{"formula": "monoclinic IrSc3C4", "sg": "C2/m", "xc": "r²SCAN", "formation energy [eV/atom]": -0.63}
{"formula": "As2TeSe2", "sg": "R3m", "xc": "r2SCAN+rVV10", "formation energy [eV/atom]": -0.07}
{"formula": "D022 Pd3Ta", "sg": "I4/mmm", "xc": "r²SCAN", "formation energy [eV/atom]": -0.48, "experiment": "formation enthalpy -144.4 kJ/mol (direct synthesis calorimetry at 1473 K)"}
{"formula": "orthorhombic AlTl2F5", "sg": "Cmcm", "xc": "r²SCAN", "formation energy [eV/atom]": -2.92}
{"formula": "Hg4CdTe5", "sg": "P3m1", "xc": "r2SCAN+rVV10", "formation energy [eV/atom]": -0.22}
{"formula": "trigonal Zr3CN2", "sg": "P-3m1", "xc": "r²SCAN", "formation energy [eV/atom]": -1.66}
{"formula": "orthorhombic HfGeTe4", "sg": "Cmc21", "xc": "r2SCAN+rVV10", "formation energy [eV/atom]": -0.53}
{"formula": "cristobalite-type BAsO4", "sg": "I-4", "xc": "r²SCAN", "formation energy [eV/atom]": -1.82}
{"formula": "Al2Sn(BO3)2F2", "sg": "I41/amd", "xc": "r²SCAN", "formation energy [eV/atom]": -2.89}
{"formula": "BaPr2Ti3O10", "sg": "Cmcm", "xc": "r²SCAN", "formation energy [eV/atom]": -3.52}
{"formula": "monoclinic ZnCa5O6", "sg": "C2/m", "xc": "r²SCAN", "formation energy [eV/atom]": -2.90}
{"formula": "skutterudite rhodium triarsenide", "xc": "r²SCAN", "formation energy [eV/atom]": -0.49}
{"formula": "monoclinic NiCaF4", "sg": "C2/c", "xc": "r2SCAN+U", "formation energy [eV/atom]": -3.21}
{"formula": "Nd3MnGaS7", "sg": "P63", "xc": "r²SCAN", "formation energy [eV/atom]": -1.88}
{"formula": "Ag2AlBSe4", "sg": "I-4", "xc": "r²SCAN", "formation energy [eV/atom]": -0.42}
{"formula": "Y2Cr2C3", "sg": "C2/m", "xc": "r²SCAN", "formation energy [eV/atom]": -0.35}
{"formula": "rhombohedral Bi6SeO12", "sg": "R-3", "xc": "r²SCAN", "formation energy [eV/atom]": -1.12}
{"formula": "monoclinic ZnTeO4", "sg": "P2/c", "xc": "r²SCAN", "formation energy [eV/atom]": -1.25}
{"formula": "monoclinic BeLiN", "sg": "P21/c", "xc": "r²SCAN", "formation energy [eV/atom]": -1.00}
{"formula": "monoclinic NiSrP2O7", "sg": "P21/c", "xc": "r2SCAN+U", "formation energy [eV/atom]": -2.62}
{"formula": "monoclinic Sr6Se5S", "sg": "C2/m", "xc": "r2SCAN+rVV10", "formation energy [eV/atom]": -2.40}
{"formula": "orthorhombic MoAlO4", "sg": "Cmmm", "xc": "r2SCAN+U", "formation energy [eV/atom]": -2.55}
{"formula": "trigonal Al2CaC2", "sg": "P-3m1", "xc": "r²SCAN", "formation energy [eV/atom]": -0.36}
{"formula": "LaAgO2", "sg": "P63/mmc", "xc": "r²SCAN", "formation energy [eV/atom]": -2.37}